PBEsol+U run on ZnPb2HgS4 [P-42m] finished: calculated E_g (direct) = 1.137 eV
r2SCAN+D3(BJ) run on SiF4 [I-43m], P = 6 GPa finished: lowest zone-center optical phonon frequency (negative if imaginary) = 214.0 cm-1
MACE-MPA-0 (machine-learned potential) run on LaTiBN [P4/nmm] finished: cell volume per atom = 14.6 Å³ per atom
DFT-HSE06 run on AgSbSn2 [P4/mmm] finished: cell volume per atom = 24.7 Å³ per atom
HSE12 run on Pd3Zn [Pm-3m], +1.5% biaxial strain parallel to (001) finished: lowest zone-center optical phonon frequency (negative if imaginary) = 121.1 cm-1
DFT (LDA) run on YZrF6 [Fm-3m], uniaxial ε_[110] = +1.5%, ε_⊥ = 0 finished: average DOS within approximately ±0.2 eV of the Fermi level = 0.914 states/eV per atom
DFT-PBEsol run on Cu3Sn [I4/mmm] finished: cell volume per atom = 13.8 Å³ per atom [expt.: Cu3Sn (Cmcm): volume = 14.29 Å³/atom (293 K, diffraction)]
EAM (force field) run on MgTiAuAg [F-43m] finished: VRH shear modulus G = 22.47 GPa, E_VRH = 63.22 GPa, C11 = 119.2 GPa, C12 = 110.5 GPa, C44 = 55.92 GPa, Poisson's ratio (Voigt–Reuss–Hill average) = 0.407
DFT-r2SCAN run on TiGe2 [I4/mmm] (remark: without LO-TO splitting) finished: highest phonon wavenumber at q = 0 (without LO–TO splitting) = 199 cm-1
DFT-r2SCAN run on LiTaRuGe [F-43m] finished: effective mass of electrons = 0.38 m0
DFT-HSE06 run on MgScTiCSn [Pmmm] finished: average DOS within approximately ±0.4 eV of the Fermi level = 0.416 states/eV per atom, ΔH_mix relative to MgSc2CSn (P4/mmm) and MgTi2CSn (P4/mmm) = 31.91 meV atom⁻¹
vdW-DF3-opt1 run on InSb, +4.5% biaxial strain parallel to (111) finished: E_strained − E_unstrained = 32.18 meV atom⁻¹, avg. in-plane stress (+ = tension) = 3.126 GPa
DFT-HSE06 run on TiMo3N4 [P-6m2] (remark: doubtful: it includes the strain energy of another functional's geometry) finished: formation energy = -0.70 eV per atom
DFT-PBEsol run on RbLi2InBr5Cl [P1] finished: ε_s = 7.2
vdW-DF2 run on Al2SnSe [I-42d], (110) biaxial strain, ε_∥ = +3%, ε_⊥ = 0 finished: E_strained − E_unstrained = 13.18 meV atom⁻¹, avg. in-plane stress (+ = tension) = 2.221 GPa
LAK run on Ca4SiGe [R-3m] finished: calculated energy gap = 1.05 eV